PtAu5Ag4 [P4/mmm], Cd substituting for Ag (site 1 of 2), 1 in 16
functional: r2SCAN
length of lattice vector a: 2.905 Å
lattice constant c: 20.38 Å
⟨d_NN⟩ (dopant site, 12-fold coordination): 2.911 Å
change in average atomic volume: 0.401 %

strontium hexafluorogermanate [R-3m], (11-20) surface plane, 3.6 Å thick film
functional: BEEF-vdW
calculated band gap E_g: 5.93 eV

Tl6SI4 [P4/mnc], V_I^× defect, 44-atom simulation cell, with respect to the elemental phases
functional: r²SCAN+rVV10
remark: doubtful: a missing or small moment may come from starting with too little spin, or none
energy of formation: 3.22 eV

RuCo2Ni3Al6 [P2/m]
functional: r2SCAN
average volume per atom: 11.9 Å^3/atom

CaIr4Si2 [P42/mnm], (001) surface plane, 3.8 Å thick film
functional: HSE06
near-Fermi-level density of states (DOS, window half-width ≈ 0.2 eV): 0.533 states/eV per atom

Co3Ni [I4/mmm]
functional: BLYP
near-Fermi-level density of states (DOS, window half-width ≈ 0.2 eV): 1.006 states/eV per atom
average band velocity magnitude at E_F: 3.151 10⁵ m/s
spin polarization near E_F: -70.83 %
max. atomic spin moment m_s: 1.606 μB

KYTe4 [P4/nbm]
functional: HSE06
volumetric mass density: 5.143 g/cc
average nearest-neighbor distance ⟨d_NN⟩: 3.001 Å
length of lattice vector a: 6.835 Å
lattice constant c: 8.824 Å
average nearest-neighbor distance around Y (CN = 8): 3.197 Å

Y3RhGa3Si2 [P-62m], (10-10) surface, 11.8 Å film
functional: PET-OMat-S (machine-learned potential)
surface energy γ: 1.10 J m⁻²

Ag2Al2Se3Te [C2], Co substituting for Al, 12.5% Co
functional: PBEsol
remark: doubtful: the moment doesn't fit the electron count, so bands are partly filled on this k-mesh
net spin magnetisation per cell: 2.66 μB
max. atomic spin moment m_s: 1.845 μB

Ti6HfIn [Amm2]
functional: r2SCAN
near-Fermi-level density of states (DOS, window half-width ≈ 0.4 eV): 1.077 states/eV per atom
formation energy referenced to the P63/mmc phases of Ti3In and Ti3Hf: 51.02 meV atom⁻¹

ordered InSbSe1.5Te1.5 [P1]
functional: rVV10
calculated band gap E_g: 0.00 eV

Sc2RuGeSi [C2/m], (010) surface, 8.1 Å film
functional: HSE06
work function Φ: 4.04 eV

Ba4SiCl4 [C2/m]
functional: PET-MAD-S 1.6+D3(BJ) (machine-learned potential)
VRH shear modulus G: 8.49 GPa
aggregate Young's modulus Y (VRH): 22.24 GPa
Poisson's ratio from the Hill-averaged bulk and shear moduli: 0.311
speed of sound (longitudinal, polycrystalline): 3.026 km s⁻¹
v_t (polycrystal): 1.585 km s⁻¹
Debye temperature derived from elastic moduli: 155.3 K

SrCuSF [P4/nmm], (100) surface plane, 5.8 Å thick film
functional: HSE06
calculated smallest direct gap: 2.235 eV
lab value: bulk SrCuSF (P4/nmm): band gap 3.1 eV

NiAu5In4 [C2/m]
functional: r2SCAN
length of lattice vector a: 18.77 Å
b: 4.030 Å
lattice constant c: 5.458 Å
volumetric mass density: 12.24 g/cc
average nearest-neighbor distance ⟨d_NN⟩: 2.690 Å
β (conventional cell): 99.24 °

Ca2Au3InGa4 [P-4m2], Zn substituting for In, 1 in 4
functional: r2SCAN
near-Fermi-level density of states (DOS, window half-width ≈ 0.4 eV): 0.374 states/eV per atom

Ta4NbW11 [P-4m2], V_Ta^× defect (next to 8 W), 32-atom simulation cell, with respect to the elemental phases
functional: r2SCAN
energy of formation: 4.69 eV

Ag4Cu, film with its surfaces parallel to the (0001) planes, thickness ≈ 11 Å, indexed as {111} in the underlying cubic cell
functional: PBEsol
length of lattice vector a: 2.822 Å
average nearest-neighbor distance ⟨d_NN⟩: 2.727 Å
out-of-plane distance between the outermost atoms: 8.967 Å

rhombohedral perovskite BiAlO3, Cu_Bi defect, 1 out of 8
functional: r²SCAN+rVV10
ΔE_sub: 3.64 eV

pyrochlore indium disilicate, Li_Si defect, 1 out of 8
functional: r²SCAN+rVV10
net spin magnetisation per cell: 3 μB
max. atomic spin moment m_s: 0.245 μB

PdAu2Sn4 [C2/m], (010) surface plane, 6.3 Å thick film
functional: HSE12s
near-Fermi-level density of states (DOS, window half-width ≈ 0.2 eV): 0.346 states/eV per atom

corundum-type Ti2O3 [R-3c]
functional: rMS-RPBEl
remark: doubtful: it includes the strain energy of another functional's geometry
heat of formation: -2.74 eV atom⁻¹
lab value: formation enthalpy -1521.6 kJ/mol (298 K)

V2SnPt2Se10 [Cm]
functional: r²SCAN+D3(BJ)
heat of formation: -0.58 eV atom⁻¹

Pt2NiCu3 [C2/m], Pd_Pt defect, 1 out of 12
functional: SevenNet-l3i5 (machine-learned potential)
ΔE_sub: 0.12 eV

Zr3Au2Al [Fd-3m], Zn_Au defect, 1 out of 8
functional: r²SCAN+D3(BJ)
ΔE_sub: 0.42 eV

Rh8Al [I4/mmm], B_i^× defect, 27-atom supercell, Rh-rich conditions
functional: r2SCAN
energy of formation: -0.11 eV

Ir2B3 [P63/mmc], (10-10) surface plane, 10.7 Å thick film
functional: vdW-DF2
calculated band gap E_g: 0.00 eV

SrMn2C2 [I4/mmm], (100) surface plane, 5.3 Å thick film
functional: r2SCAN
remark: doubtful
average nearest-neighbor distance ⟨d_NN⟩: 2.109 Å
film thickness measured between the outermost atomic centers: 3.551 Å
shortest interatomic distance: 1.851 Å

BaMnFeP2 [I-4m2]
functional: BEEF-vdW
remark: doubtful
near-Fermi-level density of states (DOS, window half-width ≈ 0.2 eV): 0.625 states/eV per atom
spin polarization near E_F: 48.80 %
max. atomic spin moment m_s: 2.935 μB

kesterite CZTSe, Nb_Cu defect (site 1 of 2), 1 out of 10
functional: HSE06
remark: doubtful: it includes the strain energy of another functional's geometry
ΔE_sub: 1.94 eV

ordered HfSb0.25As0.25P0.5 [P-6m2], (11-20) surface plane, 7.4 Å thick film
functional: HSE06
remark: doubtful: it includes the strain energy of another functional's geometry
surface energy γ: 1.72 J m⁻²

Ga3Al2BAs6 [P3m1], V_As^× defect (site 2 of 6), 48-atom supercell
functional: r2SCAN
average outward breathing displacement of the defect's nearest neighbours: -0.212 Å
greatest distance moved by any host atom: 0.408 Å